Experimentally, GaP (P63mc) has a band gap of 2.19 eV (nanostructure, film, 10 K, photoluminescence excitation). Calculations on wurtzite gallium monophosphide (P6₃mc, #186) with PBEsol yield a calculated Eg (direct) of 1.298 eV.

With r2SCAN+D3(BJ), we obtain for molybdenum sulfoselenide (C2/m, #12) (biaxially strained by -1% in the (100) plane) a calculated Eg (direct) of 1.522 eV.

Calculations on Pb₄NF₄Cl (Cm, #8) with LDA yield a calculated Eg (direct) of 1.913 eV.

Measurements on LiI (P63mc) find an optical gap of 6.12 eV (film, exciton spectrum). With HSE03, we obtain for wurtzite lithium iodide a calculated Eg (direct) of 5.261 eV.